crystal  symmetry  system  method  result  expt.
HgCdTe2  F-43m, No. 216  -  PBE  density 6.498 g/cm^3; mean nearest-neighbour distance 2.864 angstrom; length of lattice vector a 13.24 angstrom  -
Ti2N2O  Cmc21  -  PBEsol  density 2.863 g/cm^3; mean nearest-neighbour distance 1.840 angstrom; length of lattice vector a 10.01 angstrom; unit-cell parameter b 5.978 angstrom; lattice parameter c 5.421 angstrom; avg. NN distance at the Ti site (4 neighbors) 1.877 angstrom  -
SnGeSe4  P-421m  -  PBEsol  density 5.557 g/cm^3; mean nearest-neighbour distance 2.558 angstrom; length of lattice vector a 6.243 angstrom; lattice parameter c 7.776 angstrom; avg. NN distance at the Se site (3 neighbors) 2.631 angstrom  -
Zn3As2O8  C2/c  -  PBE  density 4.058 g/cm^3; mean nearest-neighbour distance 1.774 angstrom; length of lattice vector a 8.648 angstrom; unit-cell parameter b 5.896 angstrom; lattice parameter c 15.79 angstrom; β angle of the conventional unit cell 105.5 degrees  Zn3As2O8 (phase not stated): density = 4.913 g/cm³ (288 K)
MgNiO2  R-3m  -  PBE  density 5.057 g/cm^3; mean nearest-neighbour distance 2.110 angstrom; length of lattice vector a 3.012 angstrom; lattice parameter c 14.42 angstrom; avg. NN distance at the Ni site (6 neighbors) 2.121 angstrom  -
bcc Cs  -  -  PBEsol  density 2.042 g/cm^3; mean nearest-neighbour distance 5.197 angstrom; length of lattice vector a 6.001 angstrom; avg. NN distance at the Cs site (8 neighbors) 5.197 angstrom  density = 1.9 g/cm³, a = 6.14 Å
Zn2SnHfO6  R3, No. 146  -  PBE  density 7.371 g/cm^3; mean nearest-neighbour distance 2.018 angstrom; length of lattice vector a 5.333 angstrom; lattice parameter c 14.38 angstrom; avg. NN distance at the Hf site (6 neighbors) 2.108 angstrom  -
Sr2ZrTiO6  Fm-3m, No. 225  -  PBEsol  density 5.288 g/cm^3; mean nearest-neighbour distance 2.138 angstrom; length of lattice vector a 8.018 angstrom; avg. NN distance at the Sr site (12 neighbors) 2.835 angstrom  -
Au2ZnSnTe4  I-42m  -  r2SCAN  density 7.154 g/cm^3; mean nearest-neighbour distance 2.709 angstrom; length of lattice vector a 6.302 angstrom; lattice parameter c 12.72 angstrom; avg. NN distance at the Te site (4 neighbors) 2.739 angstrom  -
In4GaAs5  Imm2, No. 44  -  PBEsol  density 5.544 g/cm^3; mean nearest-neighbour distance 2.564 angstrom; length of lattice vector a 4.245 angstrom; unit-cell parameter b 21.24 angstrom; lattice parameter c 6.002 angstrom; avg. NN distance at the As site (4 neighbors) 2.602 angstrom  -
GaAl3N4  P-43m, No. 215  -3% biaxial strain in the (001) plane  PBEsol  density 4.135 g/cm^3; mean nearest-neighbour distance 1.884 angstrom; minimum first-shell distance around Al 1.877 angstrom; d_max from Al to its first coordination shell 1.878 angstrom; strain perpendicular to the (001) plane 3.093 %  -
K5PS4Cl2  Amm2, No. 38  -  PBEsol  density 1.964 g/cm^3; mean nearest-neighbour distance 2.641 angstrom; length of lattice vector a 9.238 angstrom; unit-cell parameter b 10.49 angstrom; lattice parameter c 7.421 angstrom; mean distance between the K site and its first-shell neighbors 3.085 angstrom  -
BaSrTi2O6  Fm-3m  +0.5% biaxial strain in the (001) plane  r2SCAN  density 5.545 g/cm^3; mean nearest-neighbour distance 2.144 angstrom; minimum first-shell distance around Ba 2.801 angstrom; d_max from Ba to its first coordination shell 2.812 angstrom; strain perpendicular to the (001) plane -0.329 %  -
Lu2CdS4 thiospinel  -  +1.6% biaxial strain in the (001) plane  r2SCAN  density 5.716 g/cm^3; mean nearest-neighbour distance 2.600 angstrom; minimum first-shell distance around Lu 2.677 angstrom; d_max from Lu to its first coordination shell 2.697 angstrom; strain perpendicular to the (001) plane -2.135 %  unstrained Lu2CdS4 (spinel, Fd-3m): density = 5.91 g/cm³ (calculated from lattice parameters)
YScSb4  Amm2  -  PBE  density 6.587 g/cm^3; mean nearest-neighbour distance 3.125 angstrom; length of lattice vector a 4.372 angstrom; unit-cell parameter b 4.363 angstrom; lattice parameter c 16.41 angstrom; avg. NN distance at the Y site (10 neighbors) 3.300 angstrom  -
Mg2SnSiO6  R3, No. 146  -  PBE  density 4.695 g/cm^3; mean nearest-neighbour distance 1.897 angstrom; length of lattice vector a 5.086 angstrom; lattice parameter c 13.80 angstrom; avg. NN distance at the Sn site (6 neighbors) 2.087 angstrom  -
TiP  P63/mmc, No. 194  -  PBE  density 4.223 g/cm^3; mean nearest-neighbour distance 2.465 angstrom; length of lattice vector a 3.496 angstrom; lattice parameter c 11.71 angstrom; avg. NN distance at the P site (6 neighbors) 2.495 angstrom  density = 4.269 g/cm³ (X-ray), a = 3.51, c = 11.75 Å (powder)
Ag2CoSn  Fm-3m, No. 225  -  PBEsol  density 9.918 g/cm^3; mean nearest-neighbour distance 2.776 angstrom; length of lattice vector a 6.411 angstrom; avg. NN distance at the Co site (8 neighbors) 2.776 angstrom  -
HfGeSiO6  P2  -  PBEsol  density 3.844 g/cm^3; mean nearest-neighbour distance 1.695 angstrom; length of lattice vector a 5.328 angstrom; unit-cell parameter b 6.098 angstrom; lattice parameter c 5.616 angstrom; β angle of the conventional unit cell 117.3 degrees  -
L12 ScAl3  Pm-3m, No. 221  -  PBEsol  density 3.092 g/cm^3; mean nearest-neighbour distance 2.881 angstrom; length of lattice vector a 4.074 angstrom; avg. NN distance at the Al site (12 neighbors) 2.881 angstrom  density = 3.032 g/cm³ (X-ray density), a = 4.103 Å (L12 ordered cubic, 300 K)
HfZr2SiO8  I-4, No. 82  -  PBE  density 6.574 g/cm^3; mean nearest-neighbour distance 1.894 angstrom; length of lattice vector a 4.983 angstrom; lattice parameter c 10.52 angstrom; avg. NN distance at the Si site (4 neighbors) 1.678 angstrom  -
Sn2SrCaHf4O12  I4/mmm, No. 139  -  LDA  density 7.794 g/cm^3; mean nearest-neighbour distance 2.158 angstrom; length of lattice vector a 5.773 angstrom; lattice parameter c 16.25 angstrom; avg. NN distance at the Hf site (6 neighbors) 2.042 angstrom  -
InBSb2  P3m1  -  PBEsol  density 6.119 g/cm^3; mean nearest-neighbour distance 2.419 angstrom; length of lattice vector a 4.030 angstrom; lattice parameter c 7.121 angstrom; avg. NN distance at the B site (4 neighbors) 2.382 angstrom  -
BaCaV2O6  P4/mmm  -  PBE  density 5.307 g/cm^3; mean nearest-neighbour distance 2.079 angstrom; length of lattice vector a 3.891 angstrom; lattice parameter c 7.755 angstrom; avg. NN distance at the Ba site (12 neighbors) 2.805 angstrom  -